Computed values

Crystal, Space group, Case, expt., Theory, Remark, Result
gamma-Nb4N3, -, -, -, GGA-PBEsol, -, bulk modulus 305 GPa
CuAl2AsSe2, I-4m2, -, -, r²SCAN+rVV10, -, E_f -0.68 eV atom⁻¹
Mn4RuAl5(310) surface, "P4/m, No. 83", -, -, r²SCAN, -, surface energy σ 1.70 J m⁻²
CdZnSb2, "P212121, No. 19", -, -, r²SCAN, -, mass per unit volume 6.50 g/cm^3; decomposition energy ΔE_d (compound minus competing phases) 22 meV/atom; cohesive energy of the solid 1.98 eV atom⁻¹
Bi2GeO5, Cmc21, -, "Bi2GeO5 (orthorhombic, Cmc21): optical gap 3.35 eV (powder, nanostructure, from absorption edge near 370 nm, nanosheet microflowers, UV-vis diffuse reflectance)", HSE, -, theoretical band gap E_g 3.72 eV
Y2SnTe, "R-3m, No. 166", -, -, r²SCAN, -, magnetization M 0.00 μB per atom
BaLaSi2, Cmcm, (041) surface, -, r²SCAN, -, surface energy σ 0.62 J m⁻²
Ca2FePtO6, "P21/c, No. 14", -, -, r²SCAN+U, -, mean free path at which the normalized cumulative κ_ph reaches 0.5 at 300 K in r²SCAN+U BTE calculations 32.4 nm; relative weight of four-phonon processes in the scattering of heat-conducting phonons at 300 K (r2SCAN+U Boltzmann transport) 5.5 %
Rb2SnO2, "P212121, No. 19", -, volume 24.10 Å³/atom (diffraction), r²SCAN+rVV10, -, atomic volume 23.6 Å³ per atom
Zn(OH)Cl(20-21) surface, "P63mc, No. 186", -, -, r²SCAN+rVV10, -, surface energy σ 0.41 J m⁻²
VSbO5, C2/c, temperature: 300, -, HSE, -, "lattice thermal conductivity along the c axis at 300 K (BTE, HSE06) 4.69 W/m-K"
BaBS3, "P1, No. 1", -, -, HSE, -, theoretical lowest direct bandgap 2.54 eV
UNi4Pt, "F-43m, No. 216", -, -, r²SCAN, -, G 80 GPa; tensile modulus 212 GPa
Er2NiSn6, Cmmm, -, -, r²SCAN, -, E_f -0.46 eV atom⁻¹
AgGaTeSe, "I212121, No. 24", -, -, Boltzmann equation in r²SCAN, -, r2SCAN BTE coherent share of κ_lat at 300 K 16.00 %; κ_L anisotropy (max/min) at 300 K from the r²SCAN phonon BTE 1.14; 300 K lattice thermal conductivity (LTC) in the lowest-κ direction from r2SCAN Boltzmann transport calculations 0.67 W/m-K; r2SCAN BTE mode-averaged phonon linewidth normalized by frequency at 300 K 5.40 %; isotropic average of the lattice thermal conductivity at 300 K at the r2SCAN level 0.71 W/m-K
CuAl5Te8, "P-42m, No. 111", -, -, r²SCAN+rVV10, -, G 22 GPa; tensile modulus 56 GPa
KTlGeS3, "C2/m, No. 12", -, -, r²SCAN+rVV10, -, electron DOS mass 1.76 mₑ; density of states effective mass of holes m_dh 2.74 mₑ; minimum energy separation to the next conduction band for states near the CBM 0.91 eV; minimum directional electron effective mass 0.66 mₑ; electron effective mass in the heaviest direction 3.10 mₑ; absolute CBM offset between spin channels 0.00 eV
Gd3FeO6, "Cmc21, No. 36", "temperature: 300, mass of: Gd, mass: 89.0", -, "Boltzmann equation in r²SCAN, with Gd's mass set to 89", without scattering by spins, "orientation-averaged phonon thermal conductivity at 300 K from the Boltzmann transport equation using r²SCAN and a modified mass for one element 4.92 W/m-K; lattice thermal conductivity along the most conductive direction at 300 K (BTE, r2SCAN, atomic mass of one element changed) 6.27 W/m-K; minimum over directions of the lattice thermal conductivity κ_l at 300 K from r2SCAN Boltzmann transport with mass substitution on one element 3.81 W/m-K; κ_lat anisotropy ratio (max/min) at 300 K from the r2SCAN phonon BTE with mass substitution on a single element 1.64; orientationally averaged lattice thermal conductivity κ_l at 300 K with monoisotopic elements and mass substitution on one species (Peierls–Boltzmann equation, r2SCAN) 4.93 W/m-K; BTE-calculated LTC along the a axis at 300 K using r2SCAN with one element assigned a different mass 4.68 W/m-K"
rock-salt niobium monocarbide, -, -, superconducting temperature 10.5 K (whiskers), anisotropic Eliashberg theory in PBEsol, -, superconducting transition temperature from anisotropic Eliashberg theory 11.7 K
In2Ga4O9, "P-3c1, No. 165", -, -, HSE, -, theoretical lowest direct bandgap 3.75 eV
TlLaS2, "R-3m, No. 166", -, -, HSE, -, theoretical band gap E_g 2.69 eV
double perovskite tricalcium tungstate, -, -, -, "Meep, on r²SCAN with the gap of HSE06", -, metalens zone efficiency at 365 nm 68.5 %
Ni3InSn2, "P6/mmm, No. 191", -, -, r²SCAN, -, E_f -0.24 eV atom⁻¹
Cd5Se4S, "I-4, No. 82", temperature: 300, -, r²SCAN+rVV10, -, "lattice contribution to the thermal conductivity at 300 K, maximized over direction (Boltzmann equation, r2SCAN functional) 6.17 W/m-K; isotopically pure average lattice thermal conductivity at 300 K (r2SCAN, BTE) 5.97 W/m-K; Γ_4ph/Γ_total of heat-carrying phonons (r2SCAN+vdW, 300 K) 40.2 %; MFP below which phonons contribute 50% of κ_lat at 300 K (r²SCAN, BTE) 171.3 nm; lattice contribution to the thermal conductivity along a at 300 K (Boltzmann transport, r2SCAN functional) 6.17 W/m-K; κ_L along b at 300 K (r2SCAN, phonon BTE) 6.17 W/m-K"
Sc2TiIr5B2, "P4/mbm, No. 127", -, -, r²SCAN, -, redness minus yellowness (a* − b*) 0.2
Y2W2O7, "C2/m, No. 12", -, -, r²SCAN+U, -, bulk modulus 194 GPa
chalcopyrite CuGaS2, I-42d, -, -, B3LYP, -, magnetization M 0.00 μB per atom
Sc2Ni, "Fd-3m, No. 227", -, -, r²SCAN, -, bulk modulus 91 GPa
Cu2VO5, C2/m, -, -, r²SCAN+U, -, E_f -1.35 eV atom⁻¹
TaW, "Cmmm, No. 65", -, -, "the Boltzmann equation for a metal (on r²SCAN's electron-phonon coupling, with PBEsol's spin-orbit correction)", -, "conduction-electron mean free path at 300 K calculated with r2SCAN plus any correction for spin-orbit interaction 9.6 nm; resistivity due to phonon scattering at 300 K, calculated with the r2SCAN functional and any correction for spin-orbit interaction 8.16 μΩ cm; r2SCAN resistivity of a square wire of width 8 nm at 300 K, including any spin-orbit correction 15.4 μΩ cm; Drude relaxation time at 300 K (r2SCAN, with any spin-orbit correction) 10.7 fs; ratio of the largest to the smallest principal resistivity 1.02; e-ph-limited resistivity at 300 K, minimised over current direction 8.08 μΩ cm"
ZnSe2, P-421m, -, -, r²SCAN+rVV10, -, E_f -0.45 eV atom⁻¹
HgIn6Te4, "P-1, No. 2", -, -, "r²SCAN+rVV10, with independent particles", -, k_film(193 nm) 1.92; 193 nm refractive index (RI) of the film 0.79